{"formula": "Ga5InN6 (gallium indium nitride)", "sg": "P2/m", "xc": "PBEsol", "V/N [A^3/atom]": 10.0}
{"formula": "C10H6Te2", "sg": "P-1", "case": "-3.6% biaxial strain in the (001) plane", "xc": "r2SCAN+D4+SOC", "calculated energy gap [eV]": 2.05}
{"formula": "Sc2BiS (scandium bismuth sulfide)", "sg": "R-3m", "xc": "PBEsol", "bulk modulus B [GPa]": 84}
{"formula": "S7SeSn2Ta2", "sg": "P3m1", "case": "at 1 GPa", "xc": "PBEsol", "density of states N(E) averaged over approximately E_F ± 0.4 eV [states/eV per atom]": 0.328}
{"formula": "intermetallic Au4Cu3Hg", "sg": "I4/mmm", "xc": "MS-B86bl", "formation enthalpy [eV per atom]": -0.03}
{"formula": "B2 RuTa", "case": "at 3 GPa", "xc": "LDA", "V/N [A^3/atom]": 15.0, "observed": "RuTa (Pm-3m) at ambient pressure: volume = 16.19 Å³/atom (diffraction)"}
{"formula": "BaCuPTe4", "sg": "I-4", "xc": "PBEsol", "formation enthalpy [eV per atom]": -0.38}
{"formula": "fcc Ar", "sg": "Fm-3m", "case": "+0.8% biaxial strain in the (111) plane", "xc": "HSE06+D3", "calculated energy gap [eV]": 10.18, "observed": "unstrained Ar (fcc, Fm-3m): band gap = 14.2 eV"}
{"formula": "Au4Ge (gold germanide)", "sg": "P4/nbm", "xc": "r2SCAN+SOC", "density of states N(E) averaged over approximately E_F ± 0.2 eV [states/eV per atom]": 0.228}
{"formula": "AlP5Sb4", "sg": "I-4m2", "xc": "r2SCAN", "formation enthalpy [eV per atom]": 0.24}
{"formula": "Hf2ZrCrN4 (hafnium zirconium chromium nitride)", "sg": "Pmmm", "xc": "PET-OMat-S (machine-learned potential)", "V/N [A^3/atom]": 11.2}
{"formula": "AgBr6MnSnTl", "sg": "R3", "xc": "optPBE-vdW", "formation enthalpy [eV per atom]": -0.93}
{"formula": "intermetallic SrAuSn2", "sg": "Cmcm", "case": "uniaxially strained by +2% along [100], zero transverse strain", "xc": "r2SCAN", "density of states N(E) averaged over approximately E_F ± 0.2 eV [states/eV per atom]": 0.318, "E_strain [meV per atom]": 2.103, "uniaxial stress (tension positive) [GPa]": 1.207}
{"formula": "HgNa2Se3SiTe", "sg": "Cm", "xc": "rMS-RPBEl", "remark": "doubtful: it includes the strain energy of another functional's geometry", "formation enthalpy [eV per atom]": -0.58}
{"formula": "C7H7NO2Se4", "sg": "P21/c", "xc": "r2SCAN+rVV10", "remark": "doubtful: it includes the strain energy of another functional's geometry", "formation enthalpy [eV per atom]": -0.10}
{"formula": "Li2MgGe (lithium magnesium germanide)", "sg": "F-43m", "xc": "PET-OMat-S (machine-learned potential)", "V/N [A^3/atom]": 16.7}